Simulation summary

## ScHfIrCo in F-43m, +1% equibiaxial strain in (110)
r²SCAN results
net magnetic moment μ: 0.26 Bohr magnetons per atom

## C10H14MgN4O8 in P-1
HSE06+D3 results
average volume per atom: 9.2 Å3/atom
expt.: volume = 9.69 Å³/atom (293 K, diffraction)

## CsRbPdH4 in I-4m2
HSE results
theoretical bandgap: 3.70 eV

## NaC12, nanosheet
r²SCAN results
formation energy: -0.09 eV atom⁻¹

## In4SnSb2Se in Fmm2
r²SCAN results
cell parameter a: 9.169 Å
b lattice parameter: 9.173 Å
unit-cell parameter c: 13.03 Å
D_calc: 5.458 g/cm³
⟨d_NN⟩: 2.800 Å

## Ti4AgAl5 in P4/mmm, +0.8% uniaxial strain along [001]
r²SCAN results
average volume per atom: 16.1 Å3/atom

## In2Ga3P5 in Imm2, -0.8% equibiaxial strain in (100)
HSE results
m_e*: 0.12 m_0

## SrMnO3 in R-3c, ferromagnetic (0001) planes stacked antiferromagnetically
GGA-PBEsol results
D_calc: 5.920 g/cm³
⟨d_NN⟩: 2.037 Å

## V2N in P42/mnm
WC results
average volume per atom: 10.5 Å3/atom

## NS2 in P-1, at 4.5 GPa
HSE06+D3 results
theoretical bandgap: 1.99 eV

## Sn3SeTe2 in P-3m1, P3m1 chemical order, 17% hetero-pairs
LDA results
remark: doubtful: it includes the strain energy of another functional's geometry
formation energy: -0.32 eV atom⁻¹

## Ti4FeAu3 in P4/mmm
MACE-MPA-0 (machine-learned potential) results
B_0: 134 GPa

## Ir2Ga5 in C2/c
r²SCAN results
Ga-site bond distance averaged over the first neighbor shell: 2.797 Å

## SiGe in Pmma
PET-OMat-S (machine-learned potential) results
energy per atom referenced to the P4322 atomic arrangement: 0.038 meV/atom

## SiO2 in Ia-3d, -1.5% equibiaxial strain in (111)
DD-PBE0 results
theoretical minimum direct band gap: 10.62 eV
expt.: unstrained SiO2 (P42/mnm): optical gap = 8.75 eV (single crystal, 290 K, optical absorption threshold)

## ReFeRhGe in F-43m
HISS results
remark: doubtful
average volume per atom: 13.6 Å3/atom

## MnNbCo4 in F-43m
LDA results
remark: doubtful: it includes the strain energy of another functional's geometry
formation energy: -0.04 eV atom⁻¹

## BaN6 in P21/m
vdW-DF3-opt2 results
formation energy: -0.30 eV atom⁻¹
expt.: formation enthalpy = -22.3 kJ/mol, or -0.033 eV/atom (monoclinic, 298 K)

## C18H16O4S2 in P21/c, at 4 GPa
rVV10 results
remark: doubtful: the cell isn't fully relaxed
m_e*: 5.38 m_0

## ZrTiN2 in C2/m, -4.5% uniaxial strain along [100], other dimensions held
PET-OMat-S (machine-learned potential) results
energy relative to the unstrained structure: 29.56 meV/atom
tension-positive uniaxial stress: -19.80 GPa

## MoAl5 in R32
rev-vdW-DF2 results
average DOS within approximately ±0.2 eV of the Fermi level: 0.263 states/eV per atom

## Co2AuSn in P4/mmm, +2% biaxial strain in the (100) plane, other dimensions held
LDA (VWN) results
net magnetic moment μ: 0.30 Bohr magnetons per atom

## YGe3 in Cmcm, -1% biaxial strain in the (100) plane
r²SCAN results
average DOS within approximately ±0.2 eV of the Fermi level: 0.298 states/eV per atom
energy relative to the unstrained structure: 2.123 meV/atom
average in-plane stress (tensile positive): -1.712 GPa

## TaMoAsP in Imm2
PET-OMat-S (machine-learned potential) results
formation energy: -0.55 eV atom⁻¹